At the r2SCAN shifted to the HSE06 gap level, samarium magnesium aluminum sulfide (Sm3MgAlS7) (No. 173) shows a refractive index at 589 nm (E ⊥ c) of 2.56 and a refractive index at 589 nm for light polarized along c of 2.55.
According to r2SCAN+rVV10, sodium copper indium telluride (NaCuIn2Te4) (No. 82) has a calculated minimum vertical band gap in the presence of SOC of 0.59 eV.
According to r²SCAN, LaCoAl5 intermetallic (No. 123) has a bulk elastic modulus of 88 GPa.
At the r²SCAN level, yttrium cobalt germanide (Y5Co2Ge) (No. 140) shows an average QTAIM charge of Y of 1.30 e, an average QTAIM charge of Co of -2.02 e and an average QTAIM charge of Ge of -2.48 e.
According to r²SCAN, Ti3CSb (No. 63) has a σ_abs/V for a small spherical nanoparticle in water at λ = 400–700 nm of 15 μm²/μm³ and a σ_abs/V for a small spherical nanoparticle in water at λ = 700–1350 nm of 5.9 μm²/μm³.
At the r2SCAN+U level, lead iron neptunium oxide (PbFeNpO6) (No. 163) shows an average QTAIM charge of Pb of 1.56 e, an average QTAIM charge of Fe of 1.92 e, an average QTAIM charge of Np of 2.92 e and an average QTAIM charge of O of -1.07 e.
According to r2SCAN+rVV10 shifted to the HSE06 gap, CsScGeSe3 (No. 11) has a n_∞ of 2.70, an electronic part of the relative permittivity (ε_el) of 7.29, a n(589 nm) of 3.33, a long-wavelength birefringence of 0.505, a Δn at 589 nm of 1.623 and a direct absorption edge (α = 1 μm⁻¹) of 1.66 eV.
At the r²SCAN level, Ni2RhPt3 intermetallic (No. 65) shows a closest Ni–Pt contact distance of 2.61 Å and a closest Ni–Rh contact distance of 2.71 Å.
At the r²SCAN level, AgCoIO6 (No. 5) shows an iodine electric field gradient (V_zz) of 5.43 ×10²¹ V/m², a (V_xx − V_yy)/V_zz at the I site of 0.84, an I quadrupolar coupling constant C_Q (absolute value) of 90.3 MHz and a highest I NQR frequency of 24.5 MHz.
At the r²SCAN level, niobium vanadium arsenide (Nb2V3As2) (No. 12) (remark: metallic, and in good metals electrons carry most of the heat) shows a B/G of 2.38, a speed of sound (longitudinal) of 6.16 km s⁻¹, a transverse sound velocity of 3.20 km s⁻¹, a mean sound velocity v_m of 3.58 km s⁻¹, a Debye characteristic temperature of 430 K and a lower limit of lattice thermal conductivity of 1.1 W m-1 K-1.
At the r2SCAN+rVV10 level, Cs2YbMgBi2 intermetallic (No. 115) shows an energy above the ground-state hull of 0.0 meV per atom, a cohesive energy per atom of 2.54 eV/atom, a theoretical density of 6.03 g cm⁻³ and a heat of formation with spin-orbit effects included of -0.730 eV/atom.
According to r²SCAN, Pt3Bi2S2 (C2/m) has a volume per atom of 22.2 Å³/atom. Experimentally, Pt3Bi2S2 (I213) has a volume of 21.25 Å³/atom (diffraction).
At the r²SCAN level, strontium selenide (Sr2Se3) (No. 15) shows a r2SCAN E_g w/o SOC of 1.97 eV.
According to r2SCAN+rVV10, C20H16Br2CuN8S2 (P-1) has a VBM offset between the two spin channels of 0.35 eV and a width of the fully spin-polarized energy window above the CBM of 1.62 eV.
At the r2SCAN+rVV10 level, C9H17CoN6 (No. 2) shows a m_h* along a of 2.3 m₀.
At the r²SCAN level, nickel chromium titanium sulfide (NiCrTiS4) (No. 74) shows an average Bader volume per Ni atom of 12.8 Å3, an average Bader volume per Cr atom of 9.6 Å3, an average Bader volume per Ti atom of 9.0 Å3 and an average Bader volume per S atom of 22.1 Å3.